Calculated properties

- Pt3Cu (Pmmm), at 10 GPa: GGA-PBE softest optical mode frequency at q = 0 (negative if unstable) 72.22 cm-1
- hexagonal Cu10YK (P6/mmm): PET-OMAD-S (machine-learned potential) shear modulus (VRH average) 42.25 GPa, Young's modulus (Voigt–Reuss–Hill average) 110.8 GPa, C11 142.6 GPa, C12 67.34 GPa, C13 72.04 GPa, C33 179.8 GPa
- Ta2Nb2AsP3 (Cm), -1.2% biaxial strain in the (010) plane: GGA-PBEsol (remark: doubtful) electronic DOS in a window of about ±0.2 eV centered on the Fermi energy 0.124 states/eV per atom
- rhombohedral Bi5Ga4In (R3m): PET-OMat-S (machine-learned potential) K0 35 GPa
- cubic SrTiO3 (Pm-3m): GGA-PBE shear modulus (VRH average) 108.7 GPa, Young's modulus (Voigt–Reuss–Hill average) 268.5 GPa, C11 312.5 GPa, C12 97.51 GPa, C44 109.5 GPa; vs lab value: shear modulus 117 GPa (perovskite, isotropic aggregate), Young's modulus 267 GPa, C11 319 GPa (cubic perovskite, 298 K), C12 102.7 GPa (single crystal, 300 K), C44 124 GPa (single crystal)
- KTaO3 (Pm-3m), -2% biaxial strain in the (001) plane: rSCAN strain energy per atom 18.24 meV atom⁻¹, ⟨σ∥⟩ (tension positive) -11.67 GPa
- NiAs-type manganese(II) telluride, ε_biax = -3% in the (0001) plane: GGA-PBE ρ_calc 6.587 g/cc, lattice strain perpendicular to the (0001) planes 2.598 %; vs lab value: unstrained MnTe (hexagonal, P63/mmc): density 6 g/cm³ (298 K)
- Sb2SeTe2, two-dimensional (2D) nanosheet: GGA-PBEsol (remark: doubtful) EA 4.7 eV
- monoclinic TaMnO2S2 (Pm), 8 GPa: SevenNet-0 (machine-learned potential) (remark: doubtful: it relaxed to a cell whose proportions differ from the given one's by over 8%) cell volume per atom 14 Å3/atom
- tetragonal Sb2TaOsO8 (I-4): GGA-PBE electronic DOS in a window of about ±0.4 eV centered on the Fermi energy 0.238 states/eV per atom, spin polarization P close to the Fermi level -24.54 %, largest local magnetic moment (spin contribution) 0.440 μB
- MnB2 (P6/mmm), -3% biaxial strain in the (0001) plane: GGA-PBEsol cell volume per atom 7 Å3/atom; vs lab value: unstrained MnB2 (P6/mmm): volume 7.92 Å³/atom (diffraction)
- cubic ZrPbCa2O6 (Fm-3m): GGA-PBEsol cell volume per atom 14 Å3/atom